formula; symmetry; case; functional; remark; result; experimental value
cubic Hf4CoIr3Sb4; P-43m; -; DFT (PBEsol); -; theoretical electronic band gap 1.21 eV; -
orthorhombic BaPbTi2O6; Pmm2; -; DFT (PBEsol); -; theoretical electronic band gap 2.10 eV; -
orthorhombic AgTaNbMo3; Cmm2; -; DFT (PBEsol); -; average volume per atom 16.3 Å3/atom; -
hexagonal ordered W0.5Mo0.5O2; P-6m2; -; PET-MAD-S 1.6+D3(BJ) (machine-learned potential); -; "second-order elastic constant C44 10.05 GPa; VRH Poisson's ratio 0.226"; -
TaPtSe4; P2/m; -; PBE+D3(BJ); -; formation enthalpy -0.44 eV atom⁻¹; -
MgNi2Ge2O8; P-3c1; -; PBE+U; -; "unit-cell parameter a 5.199 Å; length of lattice vector c 14.52 Å"; -
cubic Ag2O; Pn-3m; biaxial ε∥ = -0.8%, (001) plane; DFT (PBE); -; "density ρ 6.894 g cm⁻³; average nearest-neighbor distance 2.085 Å; minimum first-shell distance around Ag 2.085 Å; distance from Ag to its farthest first-shell neighbor 2.085 Å; strain perpendicular to the (001) plane 1.518 %"; unstrained Ag2O (cubic, Pn-3m): density 7.243 g/cm³ (298 K, X-ray density)
Si5C3Ge2; R3m; -; PET-OMAD-S (machine-learned potential); -; formation enthalpy 0.23 eV atom⁻¹; -
orthorhombic Hf2CSi; Pmmn; -; r2SCAN meta-GGA; -; "unit-cell parameter a 3.260 Å; b lattice parameter 5.113 Å; length of lattice vector c 7.518 Å; density ρ 10.52 g cm⁻³; average nearest-neighbor distance 2.346 Å; minimum first-shell distance around Hf 2.259 Å"; -
bcc Nb; -; -; GFN1-xTB (tight binding); -; bulk modulus 99 GPa; bulk modulus 170 GPa
orthorhombic HfGeO4; Pmn2_1; biaxial ε∥ = +1.6%, (001) plane; PET-MAD-S 1.6 (machine-learned potential); -; "energy difference ΔE with respect to the unstrained lattice 2.563 meV per atom; avg. in-plane stress (+ = tension) 1.504 GPa"; -
orthorhombic B4N3Sb; Imm2; -; PBE+D3(BJ); -; density of states within about 0.2 eV of the Fermi energy 0.296 states/eV per atom; -
tetragonal Ta3Nb3CN5; P4mm; -; r2SCAN meta-GGA; -; average volume per atom 10.9 Å3/atom; -
orthorhombic TiMoN; Imma; -; DFT (PBE); -; energy per atom referenced to the I-4m2 atomic arrangement -11.56 meV per atom; -
tetragonal ordered BaZr0.5Ti0.5O3; P4/mmm; biaxial ε∥ = +1%, (100) plane; DFT (PBEsol); -; "length of lattice vector c 8.222 Å; density ρ 6.082 g cm⁻³; average nearest-neighbor distance 2.181 Å; minimum first-shell distance around O 1.958 Å; distance from O to its farthest first-shell neighbor 2.153 Å; strain perpendicular to the (100) plane -0.570 %"; -
trigonal SnNbGe2; P3m1; -; PET-OMAD-S (machine-learned potential); without LO-TO splitting; highest-frequency Γ mode without LO–TO splitting 259 cm^-1; -
alpha-CaF2; -; under uniaxial strain of -0.75% in the [110] direction; PET-OMAD-S (machine-learned potential); without LO-TO splitting; highest-frequency Γ mode without LO–TO splitting 320 cm^-1; unstrained CaF2 (fluorite, Fm-3m): highest zone-centre phonon 323 cm⁻¹ (single crystal, 300 K, Raman spectroscopy)
cubic Hf5SiN8; F-43m; -; DFT-LDA; -; average volume per atom 11.9 Å3/atom; -
tetragonal MnRuPtCo; P4mm; in the unit cell of MnFePtCo; DFT (PBEsol); -; "density of states within about 0.2 eV of the Fermi energy 1.276 states/eV per atom; average vF 2.194 10⁵ m/s; spin polarisation near the Fermi level -8.17 %; largest single-site spin moment (m_max) 3.193 Bohr magnetons"; -
TiSiO4; R-3m; -; MACE-MPA-0 (machine-learned potential); -; lowest optical-branch frequency at the BZ center (negative for an imaginary mode) -190.6 cm^-1; -
rhombohedral ZnSnO3; R3m; +2.4% equibiaxial strain in (0001), other strain components zero; PET-MAD-S 1.6+D3(BJ) (machine-learned potential); without LO-TO splitting; highest-frequency Γ mode without LO–TO splitting 565 cm^-1; -
rhombohedral LiAgNb2O6; R3; biaxial ε∥ = +3.6%, (0001) plane; DFT (PBE); doubtful; effective mass of electrons 2.10 m₀; -
cubic GdPtHgCd; F-43m; -; SevenNet-l3i5 (machine-learned potential); -; average volume per atom 22.2 Å3/atom; -
rhombohedral Te3MoO12; R-3; biaxial ε∥ = -0.5%, (0001) plane; optB88-vdW; -; "energy difference ΔE with respect to the unstrained lattice 0.307 meV per atom; avg. in-plane stress (+ = tension) -0.766 GPa"; -